[MACE-MPA-0+D3(BJ) (machine-learned potential)] lutetium aluminum oxide LuAl3O6 (space group #146): formation energy per atom = -3.36 eV per atom
[PBE] RbCsTeI6 (space group #216), +3% uniaxial strain along [001] (remark: doubtful): directional harmonic mean hole mass ⟨1/mh*⟩⁻¹ = 0.902 m_0
[PBEsol] chromium tin fluoride CrSnF6 (space group #148): theoretical energy gap = 0.00 eV
[MACE-MPA-0 (machine-learned potential)] tantalum titanium nitride Ta5TiN3 (space group #8): formation energy per atom = -0.99 eV per atom
[PBE] SnGeS2, sheet, -0.75% uniaxial strain in its plane, at right angles to a shortest lattice vector: IP = 4.79 eV
[PBE] ordered Ba0.5Ca0.5Sb2 (space group #6), +1.6% biaxial strain in the (001) plane: cell volume per atom = 33.3 Å³/atom
[PBE] La5ScO9 (space group P3m1): electron band mass = 1.86 m_0
[r2SCAN] cubic perovskite CdCsBr3 (space group #221): length of lattice vector a = 5.549 angstrom, density = 4.713 g/cm3, mean nearest-neighbour distance = 3.005 angstrom [observed: a = 5.33 Å (diffraction); CdCsBr3 (hexagonal, P63/mmc): density 4.77 g/cm³]